DFT results

TiSb2 [I4/mcm], tin dopant on an antimony site (Sn_Sb), sublattice concentration 1/16 by LDA -> ΔE_sub 0.2 eV
SnGeS3Se [P1] by PBE0@PBE -> calculated Eg 3.6 eV
WMo3O12 [Pm], phosphorus dopant on an oxygen site (P_O) (site 4 of 12), 4.17% P substitution by rVV10 -> net spin magnetic moment per cell 1 Bohr magnetons, largest local spin magnetic moment μ_spin 0.283 Bohr magnetons
Pd3P(010) surface [Pnma], 11.1 Å slab by PBEsol -> mean nearest-neighbor separation 2.306 Å, film thickness measured between the outermost atomic centers 9.885 Å, shortest interatomic distance 2.280 Å
zincblende SiGe(110) surface, 7.9 Å film with H-terminated surfaces by WC -> electron affinity 3.4 eV
InAl2GaO6 [R3], silicon dopant on an aluminum site (Si_Al) (site 1 of 2), 12.5% Si substitution by PBE -> a 5.085 Å, length of lattice vector c 13.42 Å, average nearest-neighbor distance at the 6-coordinate dopant site 1.855 Å, change in average atomic volume 0.208 %
CdHgCl4 [C2/m], sheet, 1 layer by PBE+D3(BJ) -> calculated lowest direct bandgap 2.739 eV
L10 PdZn(101) surface, 8.9 Å slab by PBE -> mean nearest-neighbor separation 2.628 Å, film thickness measured between the outermost atomic centers 6.881 Å, shortest interatomic distance 2.595 Å
HfTi2C3 [P-3m1], neutral oxygen at an interstitial site (O_i), 24-atom cell, chemical potentials of the pure elements by r²SCAN -> E_f 1.3 eV
ZrTiO4 [Pmc2_1], neutral interstitial titanium (Ti_i), 24-atom cell, chemical potentials of the pure elements by PBEsol -> E_f 0.3 eV
Cd2HgS2Te [P3m1], (11-20) surface, 8.6 Å film by PBE -> valence band maximum below the vacuum level 5.4 eV
HfTiSiGe [Pmmm], gallium dopant on a germanium site (Ga_Ge), 25% Ga substitution by PBEsol -> a 3.778 Å, b-axis lattice constant 3.812 Å, length of lattice vector c 4.514 Å, average nearest-neighbor distance at the 12-coordinate dopant site 2.826 Å, change in average atomic volume -0.270 %
TaWS3Se [P3m1] by PBE+D3(BJ) -> a 3.256 Å, length of lattice vector c 12.23 Å
IrCo3 [P-6m2] by PBE -> density of electronic states g(E) within roughly 0.4 eV on either side of the Fermi level 1.133 states/eV per atom, spin polarisation near the Fermi level -18.70 %, largest local spin magnetic moment μ_spin 1.666 Bohr magnetons
VNbO4 [P-421m], neutral N interstitial, 24-atom cell, from the pure elements by PBEsol -> E_f 3.1 eV
NbWMo(010) surface [Fmm2], 6.8 Å slab by PBE -> density of electronic states g(E) within roughly 0.2 eV on either side of the Fermi level 1.144 states/eV per atom
TiPtSe2Te2 [Cm] by rev-vdW-DF2 -> V/N 24 A^3/atom
Li2ZrTeO6 [R3], neutral zirconium vacancy (V_Zr), 40-atom cell, chemical potentials of the pure elements by PBE -> E_f 15.6 eV
Zn3Pb2SiCl18, isolated sheet by PET-MAD-S 1.6+D3(BJ) (machine-learned potential) (remark: doubtful: the cell and its end members may not have kept one structure) -> E_mix (reference: ZnPbCl6 and ZnSiCl6 sheets of the same type) 0.815 meV/atom
PtPdSi [P-62m] by MS2 -> density of electronic states g(E) within roughly 0.4 eV on either side of the Fermi level 0.176 states/eV per atom
Ga3P2As [I-4m2], (100) surface, 3.9 Å film by SCAN -> valence band maximum below the vacuum level 5.5 eV
TiMoS4 [P-6m2], selenium dopant on a sulfur site (Se_S) (next to 3 Ti), sublattice concentration 1/16 by LDA (remark: doubtful: it includes the strain energy of another functional's geometry) -> ΔE_sub 0.6 eV
HfZr3O8 [P1] by TPSS -> calculated Eg 3.8 eV
LiF by rSCAN -> E_form -3.2 eV/atom [expt.: formation enthalpy = -147.45 kcal/mol (single crystal, 298.15 K)]
phenacite-type Ge3N4 by r²SCAN -> E_form -0.2 eV/atom [expt.: Ge3N4 (phase not stated): formation enthalpy = -15.7 kcal/mol (298 K)]
rocksalt CaSe(001) surface [Fm-3m], 5.9 Å slab by r²SCAN -> electron affinity 2.3 eV [expt.: CaSe (Fm-3m): electron affinity = 2.32 eV (temperature dependence of conductivity and thermionic emission)]
BiSbSeTe2 [R3m], sheet, 2 layers by HSE06 -> calculated Eg 0.7 eV
PbSnO2 [R3m], (11-20) surface, 7.6 Å film by PBE -> electron affinity 3.2 eV
L12 AuCu3(111) surface [Pm-3m], 10.9 Å slab by PBE+D3(BJ) -> work function φ 4.8 eV
RbMgH3 [Pm-3m], neutral Mg interstitial, 40-atom cell, from the pure elements by PBEsol+D3(BJ) (remark: doubtful: it includes the strain energy of another functional's geometry) -> E_f 5.0 eV
stishovite (SiO2) [P42/mnm], neutral Si vacancy, 24-atom cell, O-rich by r²SCAN (remark: doubtful: it includes the strain energy of another functional's geometry) -> E_f 6.1 eV
Ga4AlAs5 [Cm], (010) surface, 4.0 Å film by HSE06@PBE -> calculated lowest direct bandgap 2.455 eV [expt.: Al0.2Ga0.8As (alloy, F-43m): band gap = 1.76 eV (film, low temperature, -400 mV bias, photocurrent onset)]